DFT results

[PBE+D3(BJ)] trigonal tellurium, +1.5% strain applied along the [11-20] axis (remark: without LO-TO splitting): highest-frequency Γ mode without LO–TO splitting = 126 cm-1 [measured: unstrained Te (P3221): highest zone-centre phonon 141 cm⁻¹ (Raman at room temperature)]
[PBE+D3(BJ)] Hg2AsBr (P3m1): average volume per atom = 28 Å³ per atom
[PBE0] Sr2SbNbO6 (Amm2): calculated direct band gap = 4.680 eV
[PBE] KLiNb2O6 (R3m), -0.8% (0001) biaxial strain: strain energy = 0.837 meV/atom, half-trace of the in-plane stress tensor (compression negative) = -0.981 GPa